DFT (PBEsol) predicts that ZrWO4 [P4/mmm] has a mean atomic volume of 10 Å^3/atom.

DFT (PBEsol) predicts that tetragonal AsTa [I4₁md] has a mean atomic volume of 17 Å^3/atom.

RPBE gives trigonal HfMoN₂ [P3̄m1] a mean atomic volume of 11 Å^3/atom.

DFT (PBE) predicts that rhombohedral BiGa₂O₆Y [R3] has a mean atomic volume of 12 Å^3/atom.

In the lab, CeO2 (Fm-3m) shows a volume of 13.18 Å³/atom (298 K, diffraction). DFT (PBEsol) gives ceria (CeO₂) [Fm3̄m] a mean atomic volume of 13 Å^3/atom.

Experiment gives unstrained CaMg2Sb2 (P-3m1) a volume of 28.51 Å³/atom (diffraction). PET-MAD-S 1.6 (machine-learned potential) gives trigonal CaMg₂Sb₂ [P3̄m1] (+1.2% isotropic strain within the (101̄0) plane) a mean atomic volume of 29 Å^3/atom.

Experiment gives unstrained GeZrO4 (I41/a) a volume of 10.41 Å³/atom (diffraction). DFT (PBE) gives GeZrO4 [P21/m] (+1% uniaxial strain along [010]) a mean atomic volume of 12 Å^3/atom.

SevenNet-0 (machine-learned potential) predicts that monoclinic AuFeTe₂ [Cm] (remark: doubtful) has a mean atomic volume of 29 Å^3/atom.

optB88-vdW gives hexagonal Cu₂SeTe [P6̄m2] a mean atomic volume of 19 Å^3/atom.

PBE+D3(BJ) gives rhombohedral BiSb₃Te₆ [R3m] (uniaxial strain ε = -3.6% along [11̄00]) a mean atomic volume of 32 Å^3/atom.

DFT (PBE) gives BaSrHf2O6 [Fm-3m] a mean atomic volume of 15 Å^3/atom.

PBE+U gives orthorhombic BMnO₄Sc [Pmc2₁] a mean atomic volume of 11 Å^3/atom.

PET-OMAD-S+D3(BJ) (machine-learned potential) gives GeSi3O8 [P312] a mean atomic volume of 16 Å^3/atom.

MEAM (force field) predicts that CoCu [P63/mmc] (-0.8% uniaxial strain along [1-100]) has a mean atomic volume of 12 Å^3/atom.

PBE+D3(BJ) gives tetragonal CdO₄Sn₂Zn [P4mm] a mean atomic volume of 15 Å^3/atom.

DFT (PBEsol) predicts that rhombohedral InO₃Sc [R32] (uniaxial strain ε = -0.8% along [112̄0]) has a mean atomic volume of 12 Å^3/atom.

DFT (PBE) gives cubic CN₃Ta₄ [Pm3̄m] a mean atomic volume of 11 Å^3/atom.

As measured, O4PV (Cmcm) has a volume of 10.65 Å³/atom (diffraction). DFT (PBEsol) predicts that CrVO4-type O₄PV [Cmcm] (alternating spin-up and spin-down (001) planes) has a mean atomic volume of 11 Å^3/atom.

In the lab, unstrained InP (F-43m) shows a volume of 25.03 Å³/atom (diffraction). PET-OMat-S+D3(BJ) (machine-learned potential) gives zinc-blende InP [F4̄3m] (uniaxial strain ε = +1.6% along [001]) a mean atomic volume of 26 Å^3/atom.

DFT-LDA predicts that orthorhombic SiTi [Cmmm] (+3% isotropic strain within the (001) plane) has a mean atomic volume of 14 Å^3/atom.

PET-OMat-S (machine-learned potential) gives rhombohedral LiNbS₃ [R3̄] (uniaxial strain ε = +1.5% along [11̄00]) a mean atomic volume of 20 Å^3/atom.

PET-OMAD-S (machine-learned potential) gives TaNb3P4 [C2] a mean atomic volume of 16 Å^3/atom.

Stillinger-Weber (force field) predicts that Cd4SeSTe2 [Pm] (-2.4% biaxial strain in the (001) plane) has a mean atomic volume of 29 Å^3/atom.

Experimentally, BaMnO3 (R-3m) has a volume of 12.93 Å³/atom (diffraction). MACE-MPA-0 (machine-learned potential) gives 9R-BaMnO₃ (remark: not the ground state) a mean atomic volume of 14 Å^3/atom.

When FeSn (P6/mmm) is measured, the volume is 18.15 Å³/atom (diffraction). SevenNet-l3i5 (machine-learned potential) predicts that kagome FeSn (remark: not the ground state) has a mean atomic volume of 18 Å^3/atom.

Experimentally, unstrained La2O3 (Ia-3) has a volume of 18.62 Å³/atom (diffraction). r2SCAN meta-GGA gives hexagonal La2O3 [P-3m1] (-0.8% biaxial strain in the (0001) plane) a mean atomic volume of 16 Å^3/atom.

DFT (PBEsol) gives orthorhombic BrI₂PbRb [Pmmm] (6 GPa) a mean atomic volume of 34 Å^3/atom.

DFT (PBE) gives orthorhombic AgGeNaO₃ [Pmm2] a mean atomic volume of 15 Å^3/atom.

DFT (PBEsol) gives LaLuO3 [P3m1] a mean atomic volume of 14 Å^3/atom.

r²SCAN+D3(BJ) predicts that rhombohedral GaInSSe [R3m] (uniaxial strain ε = -1.5% along [112̄0]) has a mean atomic volume of 25 Å^3/atom.

Measurements on MgO5Ti2 (Cmcm) find a volume of 11.37 Å³/atom (diffraction). DFT (PBE) predicts that pseudobrookite-type MgO₅Ti₂ has a mean atomic volume of 12 Å^3/atom.

GFN1-xTB (tight binding) gives cubic Si₂Sn [Fm3̄m] a mean atomic volume of 22 Å^3/atom.